Simulation summary

Formula & Space group & Case & Functional & Remark & Result & lab value \\
\hline
CuPt-ordered InGaSb2 & R3m & - & PBEsol+D3(BJ) & - & calculated band gap 0.0 eV & Ga0.5In0.5Sb (alloy, F-43m): band gap = 0.43 eV \\
Bi1 Se4 Ta1 & C2/c, monoclinic & - & r²SCAN & doubtful: it includes the strain energy of another functional's geometry & energy relative to the Cmmm structure -123.8 meV/atom & - \\
Co1 Cr1 Te4 & P2$_1$/c, monoclinic & - & PET-OMat-S (machine-learned potential) & - & volume 22 Å³/atom & - \\
Ge2 Hf1 O8 Zr1 & I$\bar{4}$, tetragonal & biaxially strained by +1% in the (001) plane & HSE06@PBE & - & calculated smallest direct gap 5.847 eV & - \\
Mn1 Te2 & Pa$\bar{3}$, cubic & - & revPBE & - & magnetic moment 0.4 μB/atom & - \\
Al1 P1 & - & 2D form & GGA-PBEsol & - & electron affinity 3.3 eV & - \\
Ge3 Si1 & P$\bar{4}$m2, tetragonal & - & PET-OMAD-S (machine-learned potential) & - & formation energy 0.0 eV/atom & - \\
I6 Na2 Pb1 Sn1 & P4/mmm, tetragonal & at 1.5 GPa & PET-OMAD-S (machine-learned potential) & - & lowest optical phonon at the zone centre (negative if imaginary) -84.67 cm⁻¹ & - \\
Ga & Cmce, orthorhombic & uniaxially strained by -2.4% along [010] & MACE-MPA-0 (machine-learned potential) & without LO-TO splitting & highest zone-center phonon 199 cm-1 & unstrained Ga (Cmce): highest zone-centre phonon = 246 cm⁻¹ (Raman scattering) \\
Al1 Ga1 In2 S6 & P$\bar{6}$m2, hexagonal & - & HSE06@PBE & - & calculated smallest direct gap 1.314 eV & - \\
Al3 As1 Sb2 & I$\bar{4}$m2, tetragonal & - & optB88-vdW & - & volume 28 Å³/atom & - \\
Sn2SO5 & C2/m & - & MACE-MPA-0 (machine-learned potential) & - & formation energy -1.5 eV/atom & - \\
RuCoNi & I4mm & - & GGA-PBEsol & - & density 10.67 g/cm³; mean distance to the nearest neighbour 2.479 Å; lattice constant a 2.550 Å; mean distance from the Ru site to its 12 nearest neighbours 2.534 Å & - \\
Fe1 Ir1 Mg2 O6 & P2$_1$/c, monoclinic & - & r²SCAN & - & largest spin moment on one atom 3.960 μB & - \\
B1 Ba1 F2 In1 O3 & P$\bar{6}$2c, hexagonal & - & r²SCAN & doubtful & hole mass (harmonic mean over directions) 2.971 m_e & - \\
Co1 Ni2 Pt1 Si4 & Pm, monoclinic & - & GFN1-xTB (tight binding) & doubtful: it relaxed to a cell whose proportions differ from the given one's by over 8% & volume 14 Å³/atom & - \\